First-principles data

At the DFT-PBE level, CrSeCl (F-43m, No. 216) shows a volume of 23 A^3/atom.
At the DFT (r2SCAN) level, Pa₂VO₆ (C2/c, No. 15) shows an average voltage vs. Li down to 0.05 V of 0.32 V, a lithium storage capacity with a lower cutoff voltage of 0.05 V of 528 mAh/g and a relative volume change upon reaction with lithium down to 0.05 V of 84 %.
At the r2SCAN+rVV10 level, Ti₂TaTc (P4mm, No. 99) shows a magnetic moment per atom of 0.3 μ_B/atom.
According to DFT (r2SCAN), Sc₂Co₃Si₅ (C2/c, No. 15) (remark: the magnetic order is undecided) has a magnetic moment per atom of 0.0 μ_B/atom.
According to hybrid DFT (HSE06), lead metagermanate (P2/c, No. 13) has a calculated smallest valence-to-conduction band separation at the same k-point of 3.94 eV.
According to DFT (r2SCAN), AcBeGa (P6₃/mmc, No. 194) has a compression modulus of 59 GPa.
At the DFT (r2SCAN) level, Ti₂Rh₆B (Fm-3m, No. 225) shows a magnetic moment per atom of 0.0 μ_B/atom.
According to r2SCAN+rVV10, CaHgO₂ (R-3m, No. 166) has a calculated band gap E_g of 2.8 eV.
According to r2SCAN+rVV10, Ba₂GeAs₂ (P2₁/c, No. 14) has a density of 5.29 g cm⁻³, an energy relative to competing phases of -23 meV atom⁻¹ and a crystal binding energy relative to isolated atoms of 4.04 eV atom⁻¹.
According to DFT (r2SCAN), CaCoO₃ (Pnma, No. 62) has a density of 4.88 g cm⁻³ and a crystal binding energy relative to isolated atoms of 5.02 eV atom⁻¹.
According to DFT (r2SCAN), LaCd₃Bi₃ (R-3, No. 148) has a volume of 32 A^3/atom.
At the r2SCAN+U+rVV10 level, CoTeO₄ (Pnc2, No. 30) shows a magnetic moment per atom of 0.0 μ_B/atom.
At the DFT-PBE level, PdIrF₈ (P42₁2, No. 90) shows a ΔE_f of -1.4 eV atom⁻¹.
At the DD-RSH-CAM with spin-orbit coupling level, cubic potassium hexabromotellurate (Fm-3m, No. 225) shows a calculated difference between the lowest direct and fundamental band gaps (E_dir − E_g) in DD-RSH-CAM of 0.37 eV.
At the DFT (r2SCAN) level, AcMg₃N₃ (P6₃/mmc, No. 194) shows a density of 5.40 g cm⁻³, an energy relative to competing phases of 114 meV atom⁻¹ and a crystal binding energy relative to isolated atoms of 4.20 eV atom⁻¹.
According to r2SCAN+rVV10, cesium tetrachloromercurate (I4/mmm, No. 139) has a magnetic moment per atom of 0.0 μ_B/atom.
At the DFT (r2SCAN) level, La₃ReN₅ (I4/mcm, No. 140) shows a magnetic moment per atom of 0.0 μ_B/atom.
At the r2SCAN with independent particles and HSE06's gap level, GePO₂F₅ (C2, No. 5) (gap: HSE06, wavelength: 589, thickness: 500) shows an IPA optical dielectric constant of 1.99.
At the DFT-PBE level, CdSbS2Br (C2/m) shows a volume of 26 A^3/atom. Experiment gives it a volume of 24.56 Å³/atom (293 K, diffraction).
At the DFT-PBE level, Rb₂CuMnCl₆ (I4/mmm, No. 139) shows a volume of 27 A^3/atom.
According to DFT (r2SCAN), Li2PbGeS4 (I-42m) has a r2SCAN electronic dielectric constant of 6.70.
According to r2SCAN+U, Cr₃WO₈ (Immm, No. 71) has a density of 6.36 g cm⁻³, an energy relative to competing phases of 8 meV atom⁻¹ and a N(E_F) of 0.12 per eV per atom.
At the DFT-PBE level, Ni₃Ru₂Os₂O₁₂ (C2/m, No. 12) shows a ΔE_f of -0.9 eV atom⁻¹.
According to hybrid DFT (HSE06), LuAuO2 (P63/mmc) has a ΔE_f of -2.3 eV atom⁻¹.